How well do first-principles methods describe C8H9Cl2NO4 (P-1)?

Volume
- calculated, r2SCAN+rVV10: 10.17 Å³/atom
- experiment: 10.96 Å³/atom (303 K, diffraction)